Crystal  Symmetry  Method  Result  observed
BaZn$_5$  Cmcm  r²SCAN  r2SCAN electron-phonon resistivity at 300 K in the lowest-resistivity direction 25.02 micro-ohm cm; resistivity anisotropy ρ$_{max}$/ρ$_{min}$ (r2SCAN) 1.87; phonon-limited resistivity at 77 K from the Ziman formula (r2SCAN) 6.36 micro-ohm cm; r2SCAN phonon-limited TCR at 300 K 0.349 % per K; Drude mean free time of electrons at 300 K from the r2SCAN functional 9.6 fs; ħω_p (r²SCAN) 3.92 eV  -
LiScSi  P$\bar{6}$2m  r²SCAN  r2SCAN electron-phonon resistivity at 300 K in the lowest-resistivity direction 27.32 micro-ohm cm; resistivity anisotropy ρ$_{max}$/ρ$_{min}$ (r2SCAN) 2.42; phonon-limited resistivity at 77 K from the Ziman formula (r2SCAN) 5.48 micro-ohm cm; phonon-limited temperature coefficient of resistivity α (300 K) 0.39 % per K; Drude mean free time of electrons at 300 K from the r2SCAN functional 40.7 fs; ħω_p (r²SCAN) 1.64 eV  -
LiCa$_2$Ag$_2$  Immm  r²SCAN  r2SCAN electron-phonon resistivity at 300 K in the lowest-resistivity direction 10.13 micro-ohm cm; resistivity anisotropy ρ$_{max}$/ρ$_{min}$ (r2SCAN) 1.72; phonon-limited resistivity at 77 K from the Ziman formula (r2SCAN) 2.49 micro-ohm cm; r2SCAN phonon-limited TCR at 300 K 0.351 % per K; Drude mean free time of electrons at 300 K from the r2SCAN functional 16.0 fs; ħω_p (r²SCAN) 4.96 eV  -
NaCl-type yttrium bismuthide  -  r²SCAN  r2SCAN electron-phonon resistivity at 300 K in the lowest-resistivity direction 26.59 micro-ohm cm; resistivity anisotropy ρ$_{max}$/ρ$_{min}$ (r2SCAN) 1; phonon-limited resistivity at 77 K from the Ziman formula (r2SCAN) 4.78 micro-ohm cm; r2SCAN phonon-limited TCR at 300 K 0.35 % per K; Drude mean free time of electrons at 300 K from the r2SCAN functional 42.9 fs; ħω_p (r²SCAN) 2.07 eV  -
Pa$_3$HfCo$_4$Sn$_4$  P$\bar{4}$3m  r²SCAN  r2SCAN electron-phonon resistivity at 300 K in the lowest-resistivity direction 106.83 micro-ohm cm; resistivity anisotropy ρ$_{max}$/ρ$_{min}$ (r2SCAN) 1; phonon-limited resistivity at 77 K from the Ziman formula (r2SCAN) 20.15 micro-ohm cm; r2SCAN phonon-limited TCR at 300 K 0.35 % per K; Drude mean free time of electrons at 300 K from the r2SCAN functional 10.6 fs; ħω_p (r²SCAN) 2.08 eV  -
NbBeB  P6$_3$/mmc  r²SCAN  r2SCAN electron-phonon resistivity at 300 K in the lowest-resistivity direction 10.89 micro-ohm cm; resistivity anisotropy ρ$_{max}$/ρ$_{min}$ (r2SCAN) 1.04; phonon-limited resistivity at 77 K from the Ziman formula (r2SCAN) 0.76 micro-ohm cm; phonon-limited temperature coefficient of resistivity α (300 K) 0.48 % per K; Drude mean free time of electrons at 300 K from the r2SCAN functional 51.1 fs; ħω_p (r²SCAN) 2.93 eV  -
SrCu2GeAs  I4mm  r²SCAN  r2SCAN electron-phonon resistivity at 300 K in the lowest-resistivity direction 16.97 micro-ohm cm; resistivity anisotropy ρ$_{max}$/ρ$_{min}$ (r2SCAN) 1.26; phonon-limited resistivity at 77 K from the Ziman formula (r2SCAN) 3.46 micro-ohm cm; r2SCAN phonon-limited TCR at 300 K 0.351 % per K; Drude mean free time of electrons at 300 K from the r2SCAN functional 13.3 fs; ħω_p (r²SCAN) 4.49 eV  -
PtTl$_2$  Fm$\bar{3}$m  r²SCAN  r2SCAN electron-phonon resistivity at 300 K in the lowest-resistivity direction 10.87 micro-ohm cm; resistivity anisotropy ρ$_{max}$/ρ$_{min}$ (r2SCAN) 1; phonon-limited resistivity at 77 K from the Ziman formula (r2SCAN) 2.46 micro-ohm cm; r2SCAN phonon-limited TCR at 300 K 0.34 % per K; Drude mean free time of electrons at 300 K from the r2SCAN functional 10.9 fs; ħω_p (r²SCAN) 6.43 eV  -
Ba$_2$PtRhN$_2$  Pmmm  r²SCAN  r2SCAN electron-phonon resistivity at 300 K in the lowest-resistivity direction 3.66 micro-ohm cm; resistivity anisotropy ρ$_{max}$/ρ$_{min}$ (r2SCAN) 15.78; phonon-limited resistivity at 77 K from the Ziman formula (r2SCAN) 0.78 micro-ohm cm; r2SCAN phonon-limited TCR at 300 K 0.445 % per K; Drude mean free time of electrons at 300 K from the r2SCAN functional 39.5 fs; ħω_p (r²SCAN) 4.59 eV  -
LuMgInGa  Pmmm  r²SCAN  r2SCAN electron-phonon resistivity at 300 K in the lowest-resistivity direction 9.42 micro-ohm cm; resistivity anisotropy ρ$_{max}$/ρ$_{min}$ (r2SCAN) 1.14; phonon-limited resistivity at 77 K from the Ziman formula (r2SCAN) 1.94 micro-ohm cm; r2SCAN phonon-limited TCR at 300 K 0.35 % per K; Drude mean free time of electrons at 300 K from the r2SCAN functional 15.3 fs; ħω_p (r²SCAN) 5.61 eV  -
KRh2P2  I4/mmm  r²SCAN  r2SCAN electron-phonon resistivity at 300 K in the lowest-resistivity direction 13.56 micro-ohm cm  -
Zr$_3$Sn  Pm$\bar{3}$m  r²SCAN  r2SCAN electron-phonon resistivity at 300 K in the lowest-resistivity direction 60.44 micro-ohm cm; resistivity anisotropy ρ$_{max}$/ρ$_{min}$ (r2SCAN) 1; phonon-limited resistivity at 77 K from the Ziman formula (r2SCAN) 12.10 micro-ohm cm; r2SCAN phonon-limited TCR at 300 K 0.35 % per K; Drude mean free time of electrons at 300 K from the r2SCAN functional 4.8 fs; ħω_p (r²SCAN) 4.10 eV  -
Cu$_3$AlSn  P$\bar{6}$m2  r²SCAN  r2SCAN electron-phonon resistivity at 300 K in the lowest-resistivity direction 5.95 micro-ohm cm; resistivity anisotropy ρ$_{max}$/ρ$_{min}$ (r2SCAN) 1.2; phonon-limited resistivity at 77 K from the Ziman formula (r2SCAN) 1.11 micro-ohm cm; r2SCAN phonon-limited TCR at 300 K 0.357 % per K; Drude mean free time of electrons at 300 K from the r2SCAN functional 18.1 fs; ħω_p (r²SCAN) 6.55 eV  -
antiperovskite Sc$_3$InN  Pm$\bar{3}$m  r²SCAN  r2SCAN electron-phonon resistivity at 300 K in the lowest-resistivity direction 21.50 micro-ohm cm  -
RbNa$_2$  Imma  r²SCAN  r2SCAN electron-phonon resistivity at 300 K in the lowest-resistivity direction 17.62 micro-ohm cm; resistivity anisotropy ρ$_{max}$/ρ$_{min}$ (r2SCAN) 1.21; phonon-limited resistivity at 77 K from the Ziman formula (r2SCAN) 4.52 micro-ohm cm; r2SCAN phonon-limited TCR at 300 K 0.339 % per K; Drude mean free time of electrons at 300 K from the r2SCAN functional 20.7 fs; ħω_p (r²SCAN) 3.45 eV  -
YScS$_2$  R$\bar{3}$m  r²SCAN  r2SCAN electron-phonon resistivity at 300 K in the lowest-resistivity direction 29.98 micro-ohm cm; resistivity anisotropy ρ$_{max}$/ρ$_{min}$ (r2SCAN) 1.06; phonon-limited resistivity at 77 K from the Ziman formula (r2SCAN) 5.37 micro-ohm cm; r2SCAN phonon-limited TCR at 300 K 0.36 % per K; Drude mean free time of electrons at 300 K from the r2SCAN functional 4.0 fs; ħω_p (r²SCAN) 6.28 eV  -
LiGa$_2$Al$_2$  I4/mmm  r²SCAN  r2SCAN electron-phonon resistivity at 300 K in the lowest-resistivity direction 8.47 micro-ohm cm; resistivity anisotropy ρ$_{max}$/ρ$_{min}$ (r2SCAN) 3.67; phonon-limited resistivity at 77 K from the Ziman formula (r2SCAN) 1.69 micro-ohm cm; r2SCAN phonon-limited TCR at 300 K 0.37 % per K; Drude mean free time of electrons at 300 K from the r2SCAN functional 14.8 fs; ħω_p (r²SCAN) 5.44 eV  -
magnesium monofluoride  P4/nmm  r²SCAN  r2SCAN electron-phonon resistivity at 300 K in the lowest-resistivity direction 8.43 micro-ohm cm; resistivity anisotropy ρ$_{max}$/ρ$_{min}$ (r2SCAN) 57.49; phonon-limited resistivity at 77 K from the Ziman formula (r2SCAN) 2.08 micro-ohm cm; r2SCAN phonon-limited TCR at 300 K 0.363 % per K; Drude mean free time of electrons at 300 K from the r2SCAN functional 13.1 fs; ħω_p (r²SCAN) 5.45 eV  -
Lu$_2$IrPd  Fm$\bar{3}$m  r²SCAN  r2SCAN electron-phonon resistivity at 300 K in the lowest-resistivity direction 5.75 micro-ohm cm; resistivity anisotropy ρ$_{max}$/ρ$_{min}$ (r2SCAN) 1; phonon-limited resistivity at 77 K from the Ziman formula (r2SCAN) 1.18 micro-ohm cm; r2SCAN phonon-limited TCR at 300 K 0.345 % per K; Drude mean free time of electrons at 300 K from the r2SCAN functional 24.3 fs; ħω_p (r²SCAN) 5.92 eV  -
AlB2-type ScB2  P6/mmm  r²SCAN  r2SCAN electron-phonon resistivity at 300 K in the lowest-resistivity direction 8.42 micro-ohm cm; resistivity anisotropy ρ$_{max}$/ρ$_{min}$ (r2SCAN) 1.11; phonon-limited resistivity at 77 K from the Ziman formula (r2SCAN) 0.22 micro-ohm cm; r2SCAN phonon-limited TCR at 300 K 0.56 % per K; Drude mean free time of electrons at 300 K from the r2SCAN functional 18.1 fs; ħω_p (r²SCAN) 5.57 eV  -
MAX-phase Ti$_2$GaC  -  r²SCAN  r2SCAN electron-phonon resistivity at 300 K in the lowest-resistivity direction 10.79 micro-ohm cm; resistivity anisotropy ρ$_{max}$/ρ$_{min}$ (r2SCAN) 4.92; phonon-limited resistivity at 77 K from the Ziman formula (r2SCAN) 1.55 micro-ohm cm; r2SCAN phonon-limited TCR at 300 K 0.419 % per K; Drude mean free time of electrons at 300 K from the r2SCAN functional 22.3 fs; ħω_p (r²SCAN) 3.87 eV  -
YBeAl$_3$  I4mm  r²SCAN  r2SCAN electron-phonon resistivity at 300 K in the lowest-resistivity direction 23.34 micro-ohm cm; resistivity anisotropy ρ$_{max}$/ρ$_{min}$ (r2SCAN) 1.18; phonon-limited resistivity at 77 K from the Ziman formula (r2SCAN) 2.75 micro-ohm cm; phonon-limited temperature coefficient of resistivity α (300 K) 0.404 % per K; Drude mean free time of electrons at 300 K from the r2SCAN functional 17.7 fs; ħω_p (r²SCAN) 3.36 eV  -
Y$_2$AsTe  P6$_3$/mmc  r²SCAN  r2SCAN electron-phonon resistivity at 300 K in the lowest-resistivity direction 19.56 micro-ohm cm; resistivity anisotropy ρ$_{max}$/ρ$_{min}$ (r2SCAN) 8.15; phonon-limited resistivity at 77 K from the Ziman formula (r2SCAN) 4.45 micro-ohm cm; r2SCAN phonon-limited TCR at 300 K 0.36 % per K; Drude mean free time of electrons at 300 K from the r2SCAN functional 14.9 fs; ħω_p (r²SCAN) 3.45 eV  -
Y2RhAl  Fm-3m  r²SCAN  r2SCAN electron-phonon resistivity at 300 K in the lowest-resistivity direction 29.06 micro-ohm cm; resistivity anisotropy ρ$_{max}$/ρ$_{min}$ (r2SCAN) 1; phonon-limited resistivity at 77 K from the Ziman formula (r2SCAN) 6.22 micro-ohm cm; r2SCAN phonon-limited TCR at 300 K 0.346 % per K; Drude mean free time of electrons at 300 K from the r2SCAN functional 8.0 fs; ħω_p (r²SCAN) 4.58 eV  -
MgAu5  P-62m  r²SCAN  r2SCAN electron-phonon resistivity at 300 K in the lowest-resistivity direction 5.60 micro-ohm cm; resistivity anisotropy ρ$_{max}$/ρ$_{min}$ (r2SCAN) 1.25; phonon-limited resistivity at 77 K from the Ziman formula (r2SCAN) 1.42 micro-ohm cm; r2SCAN phonon-limited TCR at 300 K 0.34 % per K; Drude scattering time τ at 300 K 13.0 fs; ħω_p (r²SCAN) 7.61 eV  -
YThP$_2$  I4$_1$/amd  r²SCAN  r2SCAN electron-phonon resistivity at 300 K in the lowest-resistivity direction 13.78 micro-ohm cm; resistivity anisotropy ρ$_{max}$/ρ$_{min}$ (r2SCAN) 1.02; phonon-limited resistivity at 77 K from the Ziman formula (r2SCAN) 1.86 micro-ohm cm; r2SCAN phonon-limited TCR at 300 K 0.38 % per K; Drude mean free time of electrons at 300 K from the r2SCAN functional 15.4 fs; ħω_p (r²SCAN) 4.77 eV  -
MoCoP$_2$  P6$_3$/mmc  r²SCAN  r2SCAN electron-phonon resistivity at 300 K in the lowest-resistivity direction 22.42 micro-ohm cm; resistivity anisotropy ρ$_{max}$/ρ$_{min}$ (r2SCAN) 1.36; phonon-limited resistivity at 77 K from the Ziman formula (r2SCAN) 3.47 micro-ohm cm; r2SCAN phonon-limited TCR at 300 K 0.39 % per K; Drude mean free time of electrons at 300 K from the r2SCAN functional 9.1 fs; ħω_p (r²SCAN) 4.45 eV  -
La3TlN  Pm-3m  r²SCAN  r2SCAN electron-phonon resistivity at 300 K in the lowest-resistivity direction 42.08 micro-ohm cm; resistivity anisotropy ρ$_{max}$/ρ$_{min}$ (r2SCAN) 1; phonon-limited resistivity at 77 K from the Ziman formula (r2SCAN) 7.27 micro-ohm cm; r2SCAN phonon-limited TCR at 300 K 0.365 % per K; Drude mean free time of electrons at 300 K from the r2SCAN functional 12.3 fs; ħω_p (r²SCAN) 3.07 eV  -
beta1-NiZn  P4/mmm  r²SCAN  r2SCAN electron-phonon resistivity at 300 K in the lowest-resistivity direction 2.55 micro-ohm cm; resistivity anisotropy ρ$_{max}$/ρ$_{min}$ (r2SCAN) 1.95; phonon-limited resistivity at 77 K from the Ziman formula (r2SCAN) 0.59 micro-ohm cm; r2SCAN phonon-limited TCR at 300 K 0.36 % per K; Drude scattering time τ at 300 K 31.0 fs; ħω_p (r²SCAN) 6.47 eV  -
Ti$_2$SiC MAX phase  -  r²SCAN  r2SCAN electron-phonon resistivity at 300 K in the lowest-resistivity direction 16.99 micro-ohm cm; resistivity anisotropy ρ$_{max}$/ρ$_{min}$ (r2SCAN) 1.12; phonon-limited resistivity at 77 K from the Ziman formula (r2SCAN) 1.91 micro-ohm cm; r2SCAN phonon-limited TCR at 300 K 0.413 % per K; Drude mean free time of electrons at 300 K from the r2SCAN functional 12.3 fs; ħω_p (r²SCAN) 4.74 eV  -
calcium monohydride  P4/nmm  r²SCAN  r2SCAN electron-phonon resistivity at 300 K in the lowest-resistivity direction 8.40 micro-ohm cm  -
rock-salt TaC  Fm-3m  r²SCAN  r2SCAN electron-phonon resistivity at 300 K in the lowest-resistivity direction 19.22 micro-ohm cm; resistivity anisotropy ρ$_{max}$/ρ$_{min}$ (r2SCAN) 1; phonon-limited resistivity at 77 K from the Ziman formula (r2SCAN) 3.17 micro-ohm cm; phonon-limited temperature coefficient of resistivity α (300 K) 0.39 % per K; Drude mean free time of electrons at 300 K from the r2SCAN functional 3.6 fs; ħω_p (r²SCAN) 8.44 eV  plasma energy 7.9 eV (fit to optical phase data)